crystal, symmetry, case, theory, remark, result, measured
NiCoLaP2(100) surface, I-4m2, t_film = 7.6 Å, HSE06, doubtful, E_vac − E_F 3.96 eV, -
MoWTa2(110) surface, P4/mmm, t_film = 9.1 Å, r2SCAN, -, E_vac − E_F 4.78 eV, -
Hf3Ge2, P4/mbm, "substitutional Mn on the Hf site (MnHf) (6-fold site), 1/18 substitution", HSE06, -, DOS within ~0.4 eV of E_F 0.459 states/eV per atom; spin polarization near the Fermi level -0.85 %; total magnetization of the cell 2.713 μ_B; largest atomic spin magnetic moment 4.189 μ_B, -
BiMnS2, C2/m, -, PBEsol, -, a-axis lattice constant 5.800 Å; unit-cell parameter b 3.349 Å; unit cell dimension c 8.360 Å; D_calc 6.897 g/cm³; average nearest-neighbor distance 2.430 Å; mean interatomic distance between manganese and its 6 nearest neighbouring atoms 2.300 Å, -
TlAsS2, P-1, "sheet, 2 layers", HSE06, -, calculated E_gap 1.96 eV, "bulk TlAsS2 (lorandite, P21/c): band gap = 2.25 eV (single crystal, polarized optical spectroscopy)"
Al2Fe8Si(001) surface, C2/m, t_film = 10.6 Å, HSE06, -, net magnetic moment μ 1.93 μB per atom, -
Au2NiSb6, P-31m, "neutral interstitial Sb (Sb(i)), 27-atom host supercell", r2SCAN, -, largest host-atom relaxation distance 0.146 Å, -
AgDySb2(101) surface, P4/nmm, t_film = 7.9 Å, PBEsol, -, DOS within ~0.2 eV of E_F 1.966 states/eV per atom; spin polarization near the Fermi level -79.51 %; largest atomic spin magnetic moment 4.641 μ_B, -
Ag3Te(10-11) surface, P63/mmc, t_film = 10.6 Å, AM05, -, DOS within ~0.2 eV of E_F 0.175 states/eV per atom, -
Ca2HfIr3, P63/mmc, "(10-10) surface, 9.8 Å film", r2SCAN, -, average nearest-neighbor distance 2.730 Å; distance between the top and bottom atomic planes of the slab 8.588 Å; minimum interatomic distance 2.558 Å, -
MgRuAs, Pnma, "neutral As interstitial, 24-atom cell", PBEsol, -, DOS within ~0.4 eV of E_F 0.374 states/eV per atom, -
TaCu2LiSe4, P-42m, "substitutional W on the Ta site (WTa), 1/4 substitution", PBEsol+SOC, -, total magnetization of the cell 0.935 μ_B; largest atomic spin magnetic moment 0.490 μ_B; largest magnitude of the atomic orbital moment μ_L 0.022 μ_B, -
KHSe3(100) surface, P-1, t_film = 12.6 Å, PBEsol+D3(BJ), -, electron affinity χ 3.76 eV, -
CuAgCo2, R-3m, -, EAM (force field), -, c44 40.12 GPa; polycrystalline Poisson's ratio ν (Hill average) 0.358; longitudinal sound speed in the polycrystalline material 4.652 km s⁻¹; shear sound speed (polycrystalline) 2.189 km s⁻¹; Θ_D (elastic) 311.6 K, -
Al2SrBa2As4, P-1, "neutral Ba vacancy (VBa), 36-atom host supercell", r2SCAN, doubtful: the result may have an error that comes from the set-up or the analysis, average outward movement of the atoms coordinating the defect site -0.035 Å, -
InPt2Ti2, -, "slab model of the (100) surface, ~7 Å thick, indexed on the ordered crystal's axes", HSE06, -, calculated E_gap 0.00 eV, -